Simulation summary

BLYP gives trigonal ordered Sc0.5Al0.5N [P3m1, no. 156] a computed band gap of 3.18 eV.
PET-OMat-S (machine-learned potential) gives monoclinic TiPt7Si5Ge3 [Pm, no. 6] (+0.75% uniaxial strain along [100]) a volume of 16.0 Å³ per atom.
r2SCAN predicts that monoclinic ordered Mg0.75Cd0.125Zn0.125O [C2/m, no. 12] has a hole mass (harmonic mean over directions) of 1.100 m_e.
PBEsol+D3(BJ) predicts that rocksalt MgO has a volume of 9.3 Å³ per atom. As measured, MgO (Fm-3m) has a volume of 9.34 Å³/atom (diffraction).